Computed values

Sn3S5Se (R3), sheet, 3 layers
functional: PBE+D3(BJ)
remark: doubtful
EA: 5.41 eV

tetragonal ordered FeS0.5Se0.5 (P4mm, tetragonal)
functional: rev-vdW-DF2
unit-cell parameter a: 3.614 Å
cell parameter along the c axis: 5.205 Å
calculated density: 5.440 g cm⁻³
mean distance to the closest neighbouring atom: 2.194 Å
mean spacing of neighbouring layers: 5.205 Å

pyrite FeS2(001) surface, 5.3 Å slab
functional: PW91
remark: doubtful
EA: 4.44 eV

WMoN2 (Pmm2), Sb substituting for W, 25% Sb
functional: revPBE
electronic DOS in a window of about ±0.4 eV centered on the Fermi energy: 0.454 states/eV per atom

tetragonal Bi2O2Se(101) surface (I4/mmm, tetragonal), 3.7 Å slab
functional: r²SCAN+D4
EA: 3.28 eV

trigonal Al5BN4P2 (P3m1, trigonal), neutral aluminum vacancy defect (site 3 of 5), calculated in a cell of 36 atoms
functional: DFT-LDA
electronic DOS in a window of about ±0.4 eV centered on the Fermi energy: 0.103 states/eV per atom

As2Sb2SeTeS4, nanosheet
functional: HSE06@PBE
remark: doubtful
ionization potential (IP): 5.64 eV

A15 Nb3Ga (Pm-3n), Zn substituting for Ga, 1 in 8
functional: r2SCAN meta-GGA
electronic DOS in a window of about ±0.4 eV centered on the Fermi energy: 1.146 states/eV per atom

TiZrCN (P4mm), B substituting for C (next to 5 Ti and 1 Zr), 1 in 8
functional: r2SCAN meta-GGA
substitution energy E_sub: 0.90 eV

CuPt-ordered Ga0.5Al0.5As
functional: HSE06@PBE
calculated E_g: 1.56 eV

hexagonal ordered Ge0.75Si0.25(10-10) surface (P6_3mc, hexagonal), H-capped slab of thickness 10.2 Å
functional: PBE+D3(BJ)
ionization potential (IP): 4.39 eV

cubic silver aluminum sulfide AgAl5S8 (F-43m, cubic), neutral aluminum vacancy defect (6-fold site), 28-site supercell, all Δμ = 0 relative to the elemental phases
functional: vdW-DF-cx
remark: doubtful: it includes the strain energy of another functional's geometry
formation energy: 5.17 eV

trigonal tin oxide SnO2(0001) surface (P3_121, trigonal), 12.5 Å slab
functional: PBEsol+D3(BJ)
remark: doubtful: it includes the strain energy of another functional's geometry
surface energy per unit area: 0.46 J/m²

trigonal chromium platinum telluride CrPtTe4(10-10) surface (P-3m1, trigonal), 3.4 Å slab
functional: DFT (PBEsol)
ionization potential (IP): 4.88 eV

monoclinic In3GaSe3S (Pm, monoclinic), nanosheet, 2 ML
functional: r²SCAN+D3(BJ)
mean distance to the closest neighbouring atom: 2.522 Å
z_max − z_min of the atomic positions: 13.49 Å
mean spacing of neighbouring layers: 8.276 Å

rhombohedral YLuSe2F2(11-20) surface (R-3m, rhombohedral), 6.1 Å slab
functional: HSE06 hybrid DFT
ionization potential (IP): 5.47 eV

hexagonal tantalum molybdenum sulfide TaMoS4 (P-6m2, hexagonal), molybdenum-site indium, 1/4 substitution
functional: PBE+D3(BJ)
unit-cell parameter a: 3.298 Å
cell parameter along the c axis: 11.94 Å
mean dopant-site bond length (CN = 6): 2.573 Å
atomic volume change ΔΩ/Ω_0: 3.834 %

PdSn (Pnma)
functional: DFT (PBEsol)
unit-cell parameter a: 6.123 Å
lattice parameter b: 3.926 Å
cell parameter along the c axis: 6.298 Å
calculated density: 9.878 g cm⁻³
mean distance to the closest neighbouring atom: 2.656 Å
shortest interatomic distance: 2.656 Å
experiment: a = 6.13, b = 3.87, c = 6.32 Å (diffraction, on the paper's own axes)

hexagonal H2CdO2, nanosheet, layer count 1
functional: PBEsol+D3(BJ)
EA: 1.92 eV

trigonal TaGeSi(0001) surface (P3_212, trigonal), 13.3 Å slab
functional: DFT (PBEsol)
surface energy per unit area: 2.27 J/m²

beta-Sn (I41/amd), (110) surface, 12.6 Å film
functional: DFT (PBE)
work function φ: 4.35 eV
experiment: Sn (I41/amd): work function 4.35 eV

rhombohedral bismuth telluride Bi2Te3 (R-3m, rhombohedral)
functional: revPBE+D3(BJ)
hole eff. mass (directional harmonic avg.): 0.062 m_e
experiment: hole mass 0.21 m_e (300 K)

cubic ordered Si0.5Sn0.375Ge0.125 (P-43m, cubic), tin-site antimony, 16.7% Sb doping
functional: DFT-LDA
electronic DOS in a window of about ±0.4 eV centered on the Fermi energy: 0.251 states/eV per atom

monoclinic platinum palladium silicide PtPdSi(100) surface (C2/m, monoclinic), 6.5 Å slab
functional: DFT (PBEsol)
electronic DOS in a window of about ±0.2 eV centered on the Fermi energy: 0.268 states/eV per atom

orthorhombic Au-Pb-Sn compound AuPb2Sn2(100) surface (Aea2, orthorhombic), 10.4 Å slab
functional: DFT (PBE)
electronic DOS in a window of about ±0.2 eV centered on the Fermi energy: 0.489 states/eV per atom

triclinic calcium magnesium zinc arsenide CaMgZn4As4 (P-1, triclinic)
functional: DFT (PBEsol)
calculated energy gap between occupied and unoccupied states: 0.064 eV

rhombohedral ordered Hf0.5Zr0.5(10-10) surface (R-3m, rhombohedral), 6.4 Å slab
functional: DFT (PBEsol)
remark: doubtful: it includes the strain energy of another functional's geometry
surface energy per unit area: 1.77 J/m²

cubic molybdenum carbide MoC (F-43m, cubic)
functional: DFT (PBE)
electronic DOS in a window of about ±0.2 eV centered on the Fermi energy: 0.596 states/eV per atom
avg. Fermi velocity v_F: 3.825 10⁵ m/s

SiGe3O8 (Immm), neutral O vacancy (site 1 of 3), 36-atom cell
functional: DFT (PBE)
calculated largest energy gap near the Fermi level: 1.678 eV
calculated energy gap between occupied and unoccupied states: 1.678 eV

tetragonal YNi2B2C(100) surface (I4/mmm, tetragonal), 5.3 Å slab
functional: DFT (PBEsol)
mean distance to the closest neighbouring atom: 1.820 Å
separation of the film's two opposite outermost atomic planes: 3.708 Å
shortest interatomic distance: 1.451 Å

tetragonal barium strontium hafnium oxide BaSrHf2O6 (P4/mmm, tetragonal)
functional: MACE-MPA-0+D3(BJ) (machine-learned potential)
volume per atom: 14.3 Å^3/atom

tetragonal lead palladium arsenide PbPd2As2(100) surface (P4/nmm, tetragonal), 8.8 Å slab
functional: DFT (PBEsol)
calculated E_g: 0.00 eV